First-principles data

r²SCAN gives DyAl3B4O12 [R32] a largest on-site spin moment of 4.907 Bohr magnetons. rev-vdW-DF2 predicts that monoclinic Bi4Cl4S3Se [Pm] has a hole eff. mass (directional harmonic avg.) of 0.806 m_e. r²SCAN gives the (100) surface of stishovite (O2Si) [P42/mnm] (10.5-Å-thick slab) an average nearest-neighbor distance of 1.735 Å, a separation of the film's two opposite outermost atomic planes of 10.15 Å and a minimum atomic pair distance r_min of 1.683 Å. HISS predicts that hexagonal IrSnU [P-62m] has a D(E) averaged from about 0.4 eV below to about 0.4 eV above EF of 0.217 states/eV per atom, a DOS spin polarization near EF of 22.64 % and a largest on-site spin moment of 1.974 Bohr magnetons. PBEsol gives an In dopant on a Cu site in melilite-type CuO7Si2Sr2 (1 in every 4 substituted) a cell spin magnetic moment of 2 Bohr magnetons and a largest on-site spin moment of 0.517 Bohr magnetons. HSE06 gives triclinic O14S2Te2Yb2Zn [P-1] (remark: doubtful; 4f levels left out) a calculated largest energy gap near the Fermi level of 5.918 eV. PBEsol gives Ni substituting for Ag in AgAlTe2 [I-42d] (1 in 8) (remark: doubtful) a calculated largest energy gap near the Fermi level of 0.697 eV. In experiments on undoped AgAlTe2 (I-42d), the band gap is 2.3 eV. r²SCAN gives Mn substituting for Al (13-fold site) in Fe3Al2Si3 [P-1] (1 in 8) (remark: doubtful) a cell spin magnetic moment of 4.002 Bohr magnetons and a largest on-site spin moment of 3.366 Bohr magnetons. r²SCAN gives tetragonal AgBiCl6Cs2 (100) [I4/m] (7.5-Å-thick slab) an E_vac − E_CBM of 3.50 eV. rVV10 predicts that a F dopant on an O site (1-fold site) in tetragonal BaBrH5O3 [P4/nmm] (1 in every 12 substituted) has a ΔE_sub of 1.48 eV. r2SCAN+D3(BJ) predicts that Hf2Pt2S3Se5 [Cm] (remark: doubtful) has an electron band mass of 0.36 m_e. PBEsol predicts that orthorhombic Cd3Se2Te (010) [Imm2] (13.2-Å-thick slab) has a calculated min. direct gap of 0.960 eV. PBEsol gives orthorhombic Br2KNa3O [Immm] a calculated Eg of 1.30 eV. PBEsol gives trigonal Ni3Sr2 [P-3m1] a V/N of 24.2 Å^3/atom. LDA gives a neutral Ba vacancy (site 1 of 2) in 6H-BaFeO3 [P63/mmc] (30-atom cell) a D(E) averaged from about 0.4 eV below to about 0.4 eV above EF of 0.406 states/eV per atom, a DOS spin polarization near EF of -0.93 %, a cell spin magnetic moment of 21.12 Bohr magnetons and a largest on-site spin moment of 3.481 Bohr magnetons. r2SCAN+SOC gives triclinic Au5BiS4 (100) [P-1] (8.1-Å-thick slab) an ionisation energy of 5.37 eV. HSE06 predicts that Y5IrRhO12 [C2] (remark: doubtful) has a largest on-site spin moment of 1.195 Bohr magnetons. SevenNet-l3i5 (machine-learned potential) gives a Zr dopant on a Ti site in hexagonal GaInPd2Ti2 [P-6m2] (1 in every 12 substituted) a ΔE_sub of -0.29 eV. PBEsol predicts that a (10-10)-oriented film of Be3N2 (with a thickness of about 7 Å) has an E_vac − E_CBM of 2.26 eV. PBEsol predicts that Sc2SbSe [P-6m2] has a frequency of the lowest Γ-point optical mode (negative values denote imaginary frequencies) of 134.1 cm⁻¹. LDA gives monoclinic F2OSn2 [C2/m] a calculated largest energy gap near the Fermi level of 2.291 eV and a calculated gap between the highest occupied and lowest unoccupied levels of 2.291 eV. PBEsol predicts that a neutral Sb vacancy in AuSb [Fm-3m] (32-atom cell) has a mean radial shift ⟨Δr⟩ of the defect's first neighbours (negative if inward) of -0.029 Å and a maximum atomic displacement in the host lattice of 0.056 Å. r2SCAN+rVV10 predicts that Hg substituting for In in Au4InSn2 [Pbam] (1 in 4) has a ΔE_sub of 0.57 eV. r2SCAN+D3(BJ) predicts that Br substituting for C (4-fold site) in Al8C3N4 [R-3m] (1 in 9) has a ΔE_sub of 3.80 eV. PBEsol gives tetragonal Ir2NpSi2 (100) [P4/nmm] (8.2-Å-thick slab) (remark: not the ground state) a workfunction of 4.36 eV. SevenNet-l3i5+D3(BJ) (machine-learned potential) gives an isolated sheet of tetragonal SiTeZr [P4/nmm] (number of layers: 1) a cleavage energy of 0.89 J m-2. RPA@r2SCAN predicts that trigonal Al3B3N3P2Sb [P31m] has an AlBNP–AlBNSb mixing energy (P3m1 endmembers as reference) of 2.592 meV per atom. r²SCAN predicts that a Pt dopant on a Ni site (site 3 of 5) in orthorhombic Cu5Ni7 [Pmm2] (1 in every 21 substituted) has a D(E) averaged from about 0.4 eV below to about 0.4 eV above EF of 0.867 states/eV per atom, a DOS spin polarization near EF of -61.23 %, a cell spin magnetic moment of 11.99 Bohr magnetons and a largest on-site spin moment of 0.705 Bohr magnetons. PBEsol gives In substituting for Cd (site 3 of 3) in Cd3HgZn4S8 [Pm] (1 in 6) a ΔE_sub of 0.83 eV. r²SCAN gives monoclinic As4MoV (010) [Cm] (9.8-Å-thick slab) a surface energy per unit area of 1.45 J m-2. r²SCAN gives a neutral interstitial O atom in rhombohedral CGe6Si7 [R3] (28 atoms per supercell, pure elements as reference) an E_f of -2.17 eV. HSE06 predicts that orthorhombic MgO4Zn3 [Pmc21] has a calculated largest energy gap near the Fermi level of 3.041 eV and a calculated gap between the highest occupied and lowest unoccupied levels of 3.041 eV. Measurements on Mg0.25Zn0.75O (alloy, wurtzite, P63mc) find a band gap of 3.8 eV (film, 300 K, optical absorption).